Benchmark for wurtzite ZnO

Volume. Calculations give 11.94 Å³/atom with HSE06 hybrid DFT, 12.12 Å³/atom with BLYP+D3(BJ), 11.85 Å³/atom with r2SCAN meta-GGA, 11.65 Å³/atom with r²SCAN0, 11.76 Å³/atom with SCAN, 11.79 Å³/atom with DFT (PBEsol), 11.89 Å³/atom with WC, 11.8 Å³/atom with PET-MAD-S 1.6 (machine-learned potential), 12.3 Å³/atom with PBE+SOC, 11.63 Å³/atom with rigid-ion Morse (force field), 11.73 Å³/atom with r²SCAN+D3(BJ)-ATM, 12.4 Å³/atom with DFT (PBE), 11.44 Å³/atom with DFT-LDA and 11.79 Å³/atom with HSE12s. Measurements give 11.80 Å³/atom (diffraction), 11.90 Å³/atom (293 K, diffraction) and 11.90 Å³/atom (298 K, diffraction).

C44. Calculations give 36.82 GPa with DFT (PBE), 37.8 GPa with AM05, 38.09 GPa with r2SCAN meta-GGA, 36 GPa with DFT (PBEsol), 35.03 GPa with optB86b-vdW, 36.61 GPa with DFT-LDA, 40.1 GPa with BLYP, 37.9 GPa with BEEF-vdW, 42.8 GPa with HSE06 hybrid DFT, 42.8 GPa with PBE0, 41.28 GPa with PET-OMat-S (machine-learned potential), 30.8 GPa with revTPSS, 40.8 GPa with HSE06+D3 and 43.43 GPa with Tersoff (force field). Measurements give 44 GPa (wurtzite, 298 K).

Thermal expansion at 300 K. Calculations give 4.116 10⁻⁶/K with PET-OMAD-S (machine-learned potential), 3.8 10⁻⁶/K with r2SCAN meta-GGA, 4.8 10⁻⁶/K with first-order quasi-harmonic phonons in HSE06 (with r²SCAN's k-mesh correction), 4.9 10⁻⁶/K with fully quasi-harmonic phonons in HSE06 (with r²SCAN's k-mesh correction), 4.1 10⁻⁶/K with r²SCAN, quasi-harmonic to first order and 3.495 10⁻⁶/K with DFT (PBEsol). Measurements give 4 10⁻⁶/K (average coefficient) and 3 10⁻⁶/K (ceramic, 298 K, 0.5% porosity).

Lattice constant a. Calculations give 3.251 Å with optB86b-vdW, 3.255 Å with rev-vdW-DF2, 3.282 Å with DFT (PBE), 3.226 Å with r²SCAN+rVV10, 3.232 Å with DFT (PBEsol), 3.255 Å with PBE+D3, 3.273 Å with LAK, 3.25 Å with HSE06 hybrid DFT, 3.248 Å with PBE0, 3.187 Å with DFT-LDA, 3.275 Å with B3LYP, 3.231 Å with MS2, 3.238 Å with r2SCAN meta-GGA and 3.236 Å with AM05. Experiment gives 3.25 Å (bulk), 3.24 Å (wurtzite) and 3.249 Å (wurtzite).

Poisson's ratio. Calculations give 0.373 with MACE-MPA-0+D3(BJ) (machine-learned potential), 0.384 with PBEsol+D3, 0.354 with HSE06 hybrid DFT, 0.357 with DFT (PBE), 0.355 with PBE0, 0.369 with r²SCANh, 0.372 with r2SCAN meta-GGA, 0.361 with rVV10, 0.369 with SevenNet-0 (machine-learned potential), 0.363 with optB88-vdW, 0.335 with vdW-DF2, 0.374 with vdW-DF-cx, 0.382 with DFT-LDA and 0.373 with PET-MAD-S 1.6 (machine-learned potential). Experiment gives 0.35 (wurtzite, Voigt average from measured single-crystal stiffnesses) and 0.345 (isotropic average of measured elastic constants).

Electron mass. Calculations give 0.192 m_e with r²SCAN+D3(BJ)-ATM, 0.129 m_e with DFT (PBEsol), 0.21 m_e with r²SCAN, over all directions, 0.145 m_e with PBE+D3(BJ), 0.149 m_e with DFT-LDA, 0.178 m_e with SCAN+rVV10, 0.133 m_e with DFT (PBE), 0.242 m_e with HSE06 hybrid DFT, 0.249 m_e with TASK, 0.134 m_e with TPSS, 0.173 m_e with PBEsol+U, 0.172 m_e with RPBE, 0.189 m_e with r2SCAN meta-GGA and 0.145 m_e with AM05. In the lab it is 0.27 m_e (hexagonal, 300 K).